DFT results

rutile titania, (100)-oriented surface, 11.5 Å slab; PBE; ionization energy 7.61 eV; vs lab value: TiO2 (P42/mnm): ionisation energy = 8.2 eV ((110) face)
wurtzite AlP (space group P63mc), (10-10) surface, 13.4 Å film; HSE06; theoretical smallest direct gap 2.728 eV; vs lab value: bulk AlP (zincblende, F-43m): smallest direct gap = 3.58 eV (300 K)
LaLuCO (space group R3m), neutral La vacancy, 28-atom cell, from the pure elements; PET-OMat-S (machine-learned potential); formation energy 4.56 eV
NbV2N3 (space group P-6m2), neutral N vacancy (Vac_{N}) (next to 3 Nb and 3 V), supercell size: 24 atoms, reference: pure elements; PBE; formation energy 3.78 eV
MoHf2SiC4 (space group P3m1), Ti replacing Hf (TiHf) (site 1 of 2), 1/8 substitution; LDA; density of states within about 0.4 eV of the Fermi level 0.475 states/eV per atom
BiSb3O2S4, nanosheet; HSE06+D3(BJ) (remark: doubtful); electron affinity 3.38 eV
BaSrTiSnO6 (space group F-43m); r²SCAN; theoretical widest gap near the Fermi level 3.702 eV; theoretical gap between filled and empty levels 3.702 eV
Sn3Se5S (space group R3); PBE+D3(BJ); volume 25.0 Å³ per atom
W2Te3Se (space group P3m1); GW (G0W0@LDA) (remark: doubtful); theoretical band gap 0.99 eV
MgTiO3 (space group C2/m), neutral O vacancy (5-fold site), 30-atom cell, from the pure elements; BLYP (remark: doubtful: it includes the strain energy of another functional's geometry); formation energy 6.24 eV
Nb2HfCN2 (space group P-3m1), O replacing C (OC), 1/4 substitution; PBEsol; density of states within about 0.4 eV of the Fermi level 0.299 states/eV per atom
CuO (space group P42/mmc); MACE-MPA-0 (machine-learned potential); volume 11.2 Å³ per atom; vs lab value: CuO (C2/c): volume = 9.85 Å³/atom (diffraction)
rock-salt niobium monocarbide, neutral C vacancy (VC), supercell size: 54 atoms, chemical potential limit: C-rich; r²SCAN (remark: doubtful); formation energy 0.20 eV
Y2TaNbO8 (space group P1); PBEsol; electron effective mass 1.48 electron masses
KLiTe (space group P4/nmm), neutral Li-on-Te antisite, under +1.5% of biaxial strain in the (001) plane, 24-atom cell; PBEsol; net spin moment of the cell 1 μB; largest spin moment on one atom 0.041 μB
Sb2Te3, neutral Te-on-Sb antisite in a sheet, 35-atom cell; HSE06; theoretical widest gap near the Fermi level 0.628 eV; theoretical gap between filled and empty levels 0.000 eV; largest spin moment on one atom 0.111 μB
GeSiO4 (space group C222_1), (110)-oriented surface, 5.0 Å slab; r²SCAN; electron affinity 3.65 eV
Al2KRbH8 (space group Cmmm); PBEsol; lattice constant a 7.086 Å; lattice constant b 7.119 Å; lattice constant c 5.592 Å; density 2.197 g/cm³; mean distance to the nearest neighbour 1.897 Å; mean distance from Al to its 6 nearest neighbours 1.759 Å
FeTaSb (space group I-4m2), neutral Ta vacancy (VTa), (001) biaxial strain ε = -0.5% (indexed on the ordered crystal's axes), 24 atoms per cell; PBEsol; net spin moment of the cell 1.091 μB; largest spin moment on one atom 0.320 μB
Ge (germanium), (111)-oriented surface, 6.7 Å thick hydrogen-passivated film; PBEsol (remark: doubtful: it includes the strain energy of another functional's geometry); surface energy relative to the bulk and H2 molecules 0.268 J/m²
Ni2AlAs (space group Pmn21), Zn substituting for Al, under -0.8% of biaxial strain in the (001) plane (on the ordered crystal's own axes), 12.5% Zn; PBE; density of states within about 0.4 eV of the Fermi level 0.373 states/eV per atom
Al2RuNb (space group I-4m2); PBEsol; lattice constant a 3.946 Å; lattice constant c 7.683 Å; density 6.884 g/cm³; mean distance to the nearest neighbour 2.753 Å; shortest distance between two atoms 2.753 Å
rhombohedral molybdenum disulphide, nanosheet, 2L; PET-OMAD-S+D3(BJ) (machine-learned potential); cleavage energy 0.91 J/m²
RuB2 (space group Pmmn), (100) surface, 5.7 Å film; PET-MAD-S 1.6 (machine-learned potential); surface energy 2.90 J/m²